DFT results

crystal & space group & case & method & remark & maximum zone-center phonon frequency (no LO-TO splitting) [cm^-1] & experimental value \\
\hline
Zn₆CdO₇ & R3m, no. 160 & - & PBEsol & without LO-TO splitting & 570 & - \\
GaZrGe₂ & I4/mmm, no. 139 & - & r2SCAN & without LO-TO splitting & 203 & - \\
Sn2As2Te5 & P-3m1 & -2% biaxial strain in the (0001) plane & rVV10 & without LO-TO splitting & 172 & - \\
NiTiGe & P6̄2m, no. 189 & - & MACE-MPA-0 (machine-learned potential) & without LO-TO splitting & 290 & - \\
TaCu₃Se₃Te & R3m, no. 160 & - & PBEsol & without LO-TO splitting & 277 & - \\
barium nickel trioxide & P6₃mc, no. 186 & +1% biaxial strain in the (0001) plane & PBEsol & without LO-TO splitting & 638 & - \\
Al4N3P & Pm & -1.5% biaxial strain in the (001) plane & r2SCAN & without LO-TO splitting & 745 & - \\
Pb₃Mg₂ & R3̄m, no. 166 & - & r2SCAN & without LO-TO splitting & 204 & - \\
strontium zincate & P3₁21, no. 152 & - & rigid-ion Morse (force field) & without LO-TO splitting & 718 & - \\
LiAuH2 & R-3m & - & PBEsol & without LO-TO splitting & 2005 & - \\
ethanedinitrile & Pbca, no. 61 & at 3 GPa & HSE06+D3 & without LO-TO splitting & 2511 & C2N2 (Pbca) at ambient pressure: highest zone-centre phonon = 2340 cm⁻¹ (20 K, Raman spectroscopy) \\
V₃WC₄ & Amm2, no. 38 & - & r2SCAN & without LO-TO splitting & 716 & - \\